Ba2GaNbO6 (Fm-3m), +3% biaxial strain in the (111) plane by HSE → calculated band-gap energy 4.52 eV
ScSbO4 (Cmmm) by GGA-PBEsol → directional harmonic mean hole mass ⟨1/mh*⟩⁻¹ 1.635 mₑ, modulus of rigidity (Hill average) 92.61 GPa, isotropic Young's modulus in the Voigt–Reuss–Hill (VRH) scheme 238.4 GPa, Poisson's ratio (Voigt–Reuss–Hill average) 0.287, longitudinal wave velocity of the polycrystalline aggregate 7.601 km/s
ordered Ba2LaAl0.5In0.5O (I4/mmm) by HSE (remark: without LO-TO splitting) → top zone-centre optical mode 310 cm-1
SrAlGaGe2O8 (P3) by GGA-PBEsol → one-third of the trace of the high-frequency dielectric tensor 2.937, polarization-averaged long-wavelength refractive index 1.714, optical birefringence (extraordinary minus ordinary) -0.002
Cd6Se3TeS2 (P31m) by PET-MAD-S 1.6 (machine-learned potential) → ΔEf -0.75 eV atom⁻¹
Nb2TiMo (Cmm2) by r²SCAN → ρ(300 K) 45.2 uOhm cm
TaW2MoN4 (Pmm2) by GGA-PBEsol → cell volume per atom 10.2 Å^3/atom
lead tetrachloride (I-42m), at 4.5 GPa by r²SCAN+D3(BJ) → cell volume per atom 24.6 Å^3/atom; vs measured: PbCl4 (C2/c) at ambient pressure: volume = 30.40 Å³/atom (150 K, diffraction)
Al2B4As3PSb2 (Cm) by GGA-PBEsol → bulk modulus K 99 GPa
NbMoSeTe3 (P3m1) by r²SCAN+rVV10 (remark: without LO-TO splitting) → top zone-centre optical mode 287 cm-1
Al2GaB2P5 (Cm) by SevenNet-0 (machine-learned potential) → cell volume per atom 16.8 Å^3/atom
MgIr2Al3 (P4/mmm) by DFT-LDA → density of states N(E) averaged over approximately EF ± 0.2 eV 0.296 states/eV per atom